Calculated properties

At the r2SCAN meta-GGA level, Cd2Hf2(CN2)3N2 (space group R-3m) shows an E_form of -0.62 eV atom⁻¹. At the HSE06+D3 level, chalcopyrite zinc tin antimonide shows a theoretical band gap of 0.78 eV. Experiment gives it a band gap of 0.4 eV. At the r2SCAN meta-GGA level, MgZnSc6Ti8N16 (space group Pmm2) shows a B_0 of 246 GPa. According to r²SCAN+rVV10, Cu2Be3Te4 (space group P-4m2) has an atomic volume of 21.1 Å^3/atom. According to r²SCAN, harmonic, cubic intermetallic Sc₂PtZn (space group Fm3̄m, #225) has a lowest zone-centre optical mode frequency calculated with r2SCAN (negative if imaginary) of 71 cm^-1, a r2SCAN maximum zone-center phonon frequency without the nonanalytic correction of 242 cm^-1, a r2SCAN minimum phonon frequency ω_min over cell-doubling modes (< 0 if imaginary) of 32 cm^-1, a phonon ω_min (r2SCAN, negative if imaginary, else 0) of 0 cm^-1, a phonon cutoff frequency from r2SCAN of 287 cm^-1 and an average phonon frequency (r2SCAN) of 146 cm^-1. At the r2SCAN meta-GGA level, hexagonal titanium niobium aluminum boride TiNbAlB₆ (space group P6̄m2, #187) shows an E_form of -0.64 eV atom⁻¹. According to r2SCAN meta-GGA, the (100) surface of FeAlN2 (space group P-4m2) has a surface energy per unit area of 2.34 J m⁻². At the r2SCAN meta-GGA level, cubic uranium dodecaboride (space group Fm3̄m, #225) shows a B_0 of 234 GPa. In experiments on it, the bulk modulus is 249 GPa. According to r2SCAN meta-GGA, Bi2O3 (space group Fd-3m) has an E_form of -1.25 eV atom⁻¹. In the lab, Bi2O3 (monoclinic, P21/c) shows a formation enthalpy of -574 kJ/mol, or -1.19 eV/atom (298 K). According to r2SCAN meta-GGA, rhombohedral zirconium nitride Zr₇N₆ (space group R3̄, #148) has a crystallographic density D_x of 7.09 g/cc, a cohesive energy E_c of 7.09 eV atom⁻¹ and a density of states at the Fermi level of 0.303 per eV per atom. At the r2SCAN meta-GGA level, rhombohedral gold indium oxide Au₃InO₆ (space group R3̄, #148) shows a crystallographic density D_x of 10.28 g/cc, an energy above the convex hull of competing phases of 98 meV atom⁻¹ and a cohesive energy E_c of 3.47 eV atom⁻¹. At the r2SCAN meta-GGA level, monoclinic germanium(II) selenide (space group C2/m, #12) shows a total magnetic moment per atom of 0.00 μB per atom. According to r²SCAN+rVV10, orthorhombic selenious anhydride (space group P2₁2₁2₁, #19) has a theoretical band gap of 3.43 eV. According to r2SCAN meta-GGA, hexagonal nickel palladium gallium telluride NiPd₂GaTe₂ (space group P6₃/mmc, #194) has a B_0 of 39 GPa. At the r2SCAN meta-GGA level, MnSn4 (space group Im-3m) shows a B_0 of 54 GPa. According to r²SCAN, for the best-conducting or the mean polarisation, orthorhombic intermetallic BaAg₃ (space group Pmma, #51) (remark: above a zero of ε1 at 3.71 eV that is too damped to count) has a lowest plasmon energy ħω_p (highest-conductivity or averaged polarization) of 7.74 eV.